Calculated properties

Calculations on HfCuSi (space group P63/mmc) with DFT (r2SCAN) yield a density of 9.806 g/cm³, a mean distance to the nearest neighbour of 2.478 Å, a lattice constant a of 3.978 Å, a lattice constant c of 6.674 Å and a mean distance from the Si site to its 3 nearest neighbours of 2.297 Å.
Calculations on Sr3Hg2P4 (space group No. 12) (ε_biax = +1% in the (010) plane) with PET-OMat-S (machine-learned potential) yield a volume of 25.5 Å³/atom.
With rSCAN, we obtain for TiFePtNi (space group No. 99) (remark: doubtful: it includes the strain energy of another functional's geometry) a formation energy of -0.44 eV/atom.
Calculations on MnFe3Te4 (space group P-42m) with SevenNet-0 (machine-learned potential) yield a shear modulus (Hill average) of 5.45 GPa, a Young's modulus (Hill average) of 14.38 GPa, a Poisson's ratio (Hill average) of 0.319, a longitudinal speed of sound in a polycrystal of 1.907 km/s, a transverse speed of sound in a polycrystal of 0.983 km/s and an elastic Debye temperature of 109.3 K.
Calculations on CaNiSi2 (space group P63/mmc) with mTASK yield a density of states within about 0.2 eV of the Fermi level of 0.256 states/eV per atom.
With rev-vdW-DF2, we obtain for GeSn3 (space group No. 59) a density of states within about 0.2 eV of the Fermi level of 0.074 states/eV per atom.
Calculations on C15b MgLaNi4 (ε_biax = +1.5% in the (001) plane) with DFT (PBEsol) yield a volume of 14.6 Å³/atom.
Calculations on LuSbO4 (space group No. 141) with MS-PBEl yield a volume of 14.5 Å³/atom.
With PET-OMAD-S (machine-learned potential), we obtain for Sr2In (space group No. 189) an elastic constant C44 of 15.65 GPa, a Poisson's ratio (Hill average) of 0.277, a longitudinal speed of sound in a polycrystal of 2.964 km/s, a transverse speed of sound in a polycrystal of 1.645 km/s and an elastic Debye temperature of 161.3 K.
With DFT (PBEsol), we obtain for Hf5Ru4Co (space group No. 123) a volume of 16.2 Å³/atom.
Calculations on La2NiTiO6 (space group No. 148) with CHGNet 0.3.0 (machine-learned potential) (remark: not the ground state) yield a lowest optical phonon at the zone centre (negative if imaginary) of 48.88 cm⁻¹.
With DFT (PBEsol), we obtain for HfZr2VN4 (space group No. 8) a formation energy of -1.69 eV/atom.
Calculations on CaLaCd (space group No. 107) with WC yield a density of states within about 0.2 eV of the Fermi level of 0.941 states/eV per atom and a mean Fermi velocity of 3.023 10⁵ m/s.
With r²SCAN+rVV10, we obtain for RhPt5 (space group No. 123) (remark: doubtful: it includes the strain energy of another functional's geometry) a formation energy of -0.01 eV/atom.
With r²SCANh, we obtain for Al4SiC4 (space group P63mc) (+1% uniaxial strain along [0001]) a calculated band gap of 2.01 eV. In experiments on unstrained Al4SiC4 (hexagonal, P63mc), the band gap is 2.4 eV (single crystal, UV-Vis-NIR transmittance).
Calculations on bismuth oxytelluride (space group No. 139) (uniaxial [110] strain of +0.5%) with DFT (r2SCAN) yield an energy relative to the unstrained cell of 0.181 meV/atom and a uniaxial stress, positive in tension of 0.677 GPa.
With PET-MAD-S 1.6 (machine-learned potential), we obtain for Ag3YGa2Se6 (space group I-4) (remark: without LO-TO splitting) a highest zone-center phonon of 256 cm-1.
Calculations on C5H5FBrN (space group P21/m) (at 3 GPa) with r²SCAN+D3(BJ) yield a hole mass (harmonic mean over directions) of 1.830 m_e.
With DFT (PBEsol), we obtain for KLaSb (space group No. 44) (under 6 GPa pressure) a calculated band gap of 0.00 eV.
With HSE12s, we obtain for Au6Cu2Zn (space group Fmmm) (remark: doubtful: it relaxed to a cell whose proportions differ from the given one's by over 8%) a volume of 16.1 Å³/atom.
Calculations on Ti2Pt2InSb (space group No. 122) with DFT (r2SCAN) yield a hole mass (harmonic mean over directions) of 0.750 m_e.
Calculations on CrPd9Au2 (space group No. 139) with MACE-MPA-0 (machine-learned potential) yield a volume of 15.8 Å³/atom.
With hybrid DFT (HSE06), we obtain for NbW2Mo8 (space group C2/m) (-1.6% biaxial strain in the (010) plane) a density of states within about 0.4 eV of the Fermi level of 0.398 states/eV per atom, an energy relative to the unstrained cell of 15.32 meV/atom and a mean in-plane stress, positive in tension of -9.992 GPa.
Calculations on Zn3CdGa2N2O4 (space group No. 1) (uniaxial [100] strain of -0.75%) with hybrid DFT (HSE06) yield a calculated smallest direct gap of 2.209 eV.